{"formula": "CaNiAg₄", "sg": "P6̄m2", "xc": "SevenNet-0 (machine-learned potential)", "volume [Å³/atom]": 20}
{"formula": "Sn₂S₃", "sg": "C2/m", "lab value": "Sn2S3 (Pnma): volume 23.28 Å³/atom (diffraction)", "xc": "DFT (LDA)", "volume [Å³/atom]": 22}
{"formula": "VMn₂", "sg": "I4/mmm", "xc": "optB88-vdW", "volume [Å³/atom]": 11}
{"formula": "AgGa₃As₂Se₂", "sg": "P4̄m2", "case": "(110)-plane biaxial strain: +1.2%", "xc": "DFT-r2SCAN", "volume [Å³/atom]": 24}
{"formula": "monoclinic HfO₂", "sg": "P2₁/c", "case": "-1.2% axial strain in the [100] direction", "lab value": "unstrained HfO2 (P21/c): volume 11.53 Å³/atom (diffraction)", "xc": "DFT-PBEsol", "volume [Å³/atom]": 11}
{"formula": "Rh₂In₃", "sg": "P3̄m1", "case": "-0.8% axial strain in the [0001] direction", "xc": "PET-OMat-S (machine-learned potential)", "volume [Å³/atom]": 20}
{"formula": "CrAuTe4", "sg": "P2/m", "xc": "DFT-r2SCAN", "remark": "not the ground state", "volume [Å³/atom]": 29}
{"formula": "MgCdO₂", "sg": "R3̄m", "case": "(0001)-plane biaxial strain: -1%", "xc": "PET-OMat-S (machine-learned potential)", "volume [Å³/atom]": 11}
{"formula": "GaVO₄", "sg": "I4₁/a", "xc": "HISS", "volume [Å³/atom]": 13}
{"formula": "PdNi₂Ge₄", "sg": "R3̄m", "case": "(0001)-plane biaxial strain: +3%", "xc": "DFT-r2SCAN", "volume [Å³/atom]": 16}
{"formula": "Ca2Bi2O7", "sg": "C2/m", "xc": "PET-OMat-S (machine-learned potential)", "volume [Å³/atom]": 18}
{"formula": "GaAlNSb", "sg": "Pmc2₁", "xc": "PET-OMAD-S (machine-learned potential)", "volume [Å³/atom]": 18}
{"formula": "Ba₃SrNb₂O₉", "sg": "P3̄m1", "case": "(0001)-plane biaxial strain: +2.4%", "lab value": "unstrained Ba3SrNb2O9 (P63/mmc): volume 16.33 Å³/atom (diffraction)", "xc": "DFT-PBEsol", "volume [Å³/atom]": 16}
{"formula": "Mg₄TaPN₆", "sg": "Cm", "xc": "DFT-PBEsol", "volume [Å³/atom]": 12}
{"formula": "YZn₂AlGa", "sg": "F222", "xc": "DFT-HSE06", "volume [Å³/atom]": 18}
{"formula": "CaPdGa₂Pb", "sg": "I4mm", "xc": "DFT-HSE06", "volume [Å³/atom]": 22}
{"formula": "Mn3Ge", "sg": "P63/mmc", "xc": "vdW-DF2", "volume [Å³/atom]": 13}
{"formula": "V₃S₂", "sg": "I4/mmm", "case": "at 1.5 GPa", "xc": "rVV10", "volume [Å³/atom]": 15}
{"formula": "RuIr5", "sg": "Cmmm", "case": "+3% biaxial strain in the (001) plane", "xc": "DFT-r2SCAN", "volume [Å³/atom]": 15}
{"formula": "Hg₄Te₃Se", "sg": "P4̄3m", "xc": "DFT-PBEsol", "volume [Å³/atom]": 33}
{"formula": "CsK₂TlCl₄", "sg": "P2/m", "case": "(001)-plane biaxial strain: +1.6%", "xc": "DFT-r2SCAN", "volume [Å³/atom]": 35}
{"formula": "GaAlP2", "sg": "R3m", "case": "-0.75% biaxial strain in the (0001) plane", "xc": "DFT-r2SCAN", "volume [Å³/atom]": 20}
{"formula": "Y₂BiO₂", "sg": "I4/mmm", "case": "(100)-plane biaxial strain: -1.2%", "xc": "DFT-r2SCAN", "volume [Å³/atom]": 20}
{"formula": "CGeSi₆", "sg": "R3m", "xc": "DFT-r2SCAN", "volume [Å³/atom]": 18}
{"formula": "B2 LuZn", "sg": "Pm3̄m", "lab value": "volume 21.27 Å³/atom (diffraction)", "xc": "r2SCAN+SOC", "volume [Å³/atom]": 21}
{"formula": "Hf₂S", "sg": "P6₃/mmc", "case": "(0001)-plane biaxial strain: -1.5%", "xc": "rSCAN", "volume [Å³/atom]": 19}
{"formula": "TiAu₂Zn", "sg": "Fm3̄m", "xc": "revTPSS", "volume [Å³/atom]": 16}
{"formula": "Y2Cl2I3Br", "sg": "P1", "xc": "r2SCAN+D3(BJ)", "volume [Å³/atom]": 39}
{"formula": "InGaZnO₄", "sg": "R3m", "case": "(101̄0)-plane biaxial strain: +0.5%", "xc": "DFT-PBEsol", "volume [Å³/atom]": 12}
{"formula": "AlB2-type TaB₂", "sg": "P6/mmm", "case": "(101̄0)-plane biaxial strain: -1.2%", "lab value": "unstrained TaB2 (P6/mmm): volume 8.81 Å³/atom (diffraction)", "xc": "PET-MAD-S 1.6 (machine-learned potential)", "volume [Å³/atom]": 9}
{"formula": "BaSrAgBi", "sg": "F4̄3m", "case": "(111)-plane biaxial strain: +4.5%", "xc": "DFT-r2SCAN", "volume [Å³/atom]": 37}
{"formula": "Cu₅ZnSe", "sg": "P4/mmm", "xc": "DFT (LDA)", "volume [Å³/atom]": 13}